Simulation summary

layered perovskite strontium orthotitanate, temperature: 300 by DFT (r2SCAN) => lattice thermal conductivity along c at 300 K by the Boltzmann equation in r2SCAN 5.06 W/(m K) [lab value: Sr2TiO4 (I4/mmm): thermal conductivity 2.9 W/(m K) (film, 200 nm, along c, 295 K, time-domain thermoreflectance)]
orthorhombic yttrium(III) telluride (Y2Te3) (Fddd, No. 70), temperature: 300 by r2SCAN+rVV10 => lattice thermal conductivity along c at 300 K by the Boltzmann equation in r2SCAN 2.75 W/(m K)
trigonal Ba1 Bi2 Mg2 (P-3m1, No. 164), temperature: 300 by DFT (r2SCAN) => lattice thermal conductivity along c at 300 K by the Boltzmann equation in r2SCAN 6.17 W/(m K)
half-Heusler HfNiSn (F-43m), temperature: 300 by DFT (r2SCAN) => lattice thermal conductivity along c at 300 K by the Boltzmann equation in r2SCAN 19.05 W/(m K) [lab value: thermal conductivity 7 W/(m K) (half-Heusler, MgAgAs type, 298 K)]
RhAs2 (P21/c), temperature: 300 by r2SCAN+rVV10 => lattice thermal conductivity along c at 300 K by the Boltzmann equation in r2SCAN 31.48 W/(m K)